DFT results

formula; space group; system; method; remark; result; experiment
jadeite-type AlNaGe2O6; #15; -; NEVPT2; -; "Cr³⁺ ⁴T2 band energy 1.94 eV; E(⁴T_1(F)) of Cr³⁺ 2.93 eV"; -
Si–Si dimer with H3CO– on the left atom and –Br on the right under +1% applied strain; -; -; DFT (PBE); -; strain plus steric repulsion energy 0.09 eV per dimer; -
Hg4OF6; #137; -; DFT (r2SCAN); -; "density ρ 9.23 g/cm³; E_hull (compound itself excluded from the hull) 2 meV atom⁻¹; cohesive energy (E_coh) 2.31 eV per atom"; -
cesium thulium sulfide CsTmS2; #194; H_{i}; r²SCAN+rVV10, against HSE06's band edges; 4f levels left out; "deepest defect level measured from the nearest band edge 0.97 eV; depth of the donor charge transition level from the CBM 0.97 eV; interstitial hydrogen acceptor energy EA − EV 2.02 eV"; -
cesium bismuth chloride Cs3Bi2Cl9; #160; -; hybrid DFT (HSE06); -; calculated smallest direct gap 4.57 eV; Cs3Bi2Cl9 (Pnma): smallest direct gap = 4.42 eV (295 K, continuum onset)
Cu(0.12% Ta) alloy with 200 nm grains separated by Σ5(100) twist boundaries; -; -; PBE activation and segregation energies in a Korhonen-type stress, solute and void model; -; log10 hours to failure 4.52; -
YbThIr intermetallic; #63; -; r²SCAN+rVV10; -; ΔHf -0.68 eV per atom; -
SiGeO4 with the STF topology at 365 K and 6 bar; -; 5% Cl2, balance N2; our DFT code (PBE-D4); -; selectivity 175; -
Pt2Pb3 intermetallic; #194; -; DFT (r2SCAN); -; volume 24.3 A^3/atom; -
neptunium silicide NpSi3; #221; -; DFT (r2SCAN); -; "density ρ 8.24 g/cm³; E_hull (compound itself excluded from the hull) 113 meV atom⁻¹; cohesive energy (E_coh) 4.89 eV per atom; N(EF) 0.48 per eV per atom"; -
Sc2O2Se; #164; (01-11) slab; DFT (r2SCAN); -; "E_vac − E_VBM (slab's XC functional) 5.03 eV; electron affinity χ at the slab's level of theory 3.60 eV"; -
strained Rh/Ni2/Co1/Re1/Au1/Ag1 multilayer (ε = +1.5%); -; -; spin-polarised PBEsol; -; "work function 4.86 eV; work of separation of the capping layer 6.76 J/m2"; -
potassium sodium indium bromide K2NaInBr6; #14; -; hybrid DFT (HSE06); -; calculated band-gap energy 3.76 eV; -
BaAc3 intermetallic; #221; (110) slab; DFT (PBE); -; electron work function 2.80 eV; -
stack of Pt3Ag on cobalt on rhodium (111) at T = 200 °C; -; -; RPBE adsorption energies and vibrations in a desorption rate by detailed balance; -; desorption temperature T_des 219 K; -
Si: the Si(001) surface with 2 Ge, 1 Sb and 1 Si added, structure 8c8f97; -; -; our DFT code (PBEsol); -; E_rel (start = 0) -1.38 eV; -
nickel aluminum silicide Ni3Al2Si; #63; -; DFT (r2SCAN); -; volume 11.3 A^3/atom; -
cesium thallium chloride Cs3TlCl4; #229; -; DD-RSH-CAM with spin-orbit coupling; -; calculated band-gap energy 5.62 eV; -
GaAs doped to 10^16.4 cm⁻³ with carbon and heat-treated at 400 °C following growth at 600 °C in 10^−1 bar of hydrogen with the anion chemical potential a fraction 0.38 of the way from the anion-poor to the anion-rich limit; -; -; HSE (33% exact exchange) defect and phase energies with PBEsol corrections in mass action; -; dopant supersaturation 1.36 eV; -
HfTiSe4; P2/m; -; optB86b-vdW; -; ΔHf -1.23 eV per atom; -
TmAgS2; I41md; -; hybrid DFT (HSE06); 4f levels left out; calculated band-gap energy 1.86 eV; -
−0.5% strained surface of F–Si–Si(O)(O)–F dimers; -; -; Quantum ESPRESSO (PBE, equivalent core); -; Si 2p XPS shift of the right-hand atom 3.14 eV; -
Zr2Ni intermetallic; #63; (010) slab, spin-paired calculation; DFT (r2SCAN); -; surface formation energy 1.62 J/m2; -
Ba2MgSi2O7; P-421m; -; a hybrid's calculation of manganese's light (HSE06 ΔSCF on r²SCAN+U's structure, scaled to measurement); -; Mn²⁺ photoluminescence (PL) energy 2.26 eV; -
barium zinc arsenide Ba2ZnAs2; #72; (100) slab; HSE06, with the vacuum from r²SCAN+rVV10; -; "ionisation energy calculated with HSE06 2.92 eV; E_vac − EC (HSE06) 1.75 eV"; -
hafnium iron antimonide HfFeSb; #216; -; DFT (r2SCAN); -; total magnetic moment per atom 0.33 μ_B/atom; -
cesium palladium antimonide CsPd4Sb4; #10; -; r²SCAN+rVV10; -; "density ρ 5.96 g/cm³; E_hull (compound itself excluded from the hull) 161 meV atom⁻¹; cohesive energy (E_coh) 3.64 eV per atom; N(EF) 0.30 per eV per atom"; -
LaBS3; #33; -; DFT (r2SCAN); -; total magnetic moment per atom 0.00 μ_B/atom; -
bismuth thorium nitride BiTh2N2; #139; -; DFT (r2SCAN); -; volume 23.4 A^3/atom; volume = 22.62 Å³/atom (diffraction)
Y5Pd2Bi; I4/mcm; -; DFT (r2SCAN); -; calculated band-gap energy 0.00 eV; -
HfO2: the (−111) surface of monoclinic HfO2 with 2 F and 2 H added, and 1 O removed, structure 59d949; -; -; our DFT code (PBEsol); -; E_rel (start = 0) -2.82 eV; -
F–Si(μ-S)Si–PH2 surface dimer (strain ε = +1%); -; -; Quantum ESPRESSO (PBE, equivalent core); -; "Si 2p XPS shift of the left-hand atom 1.37 eV; Si 2p XPS shift of the right-hand atom 0.65 eV"; -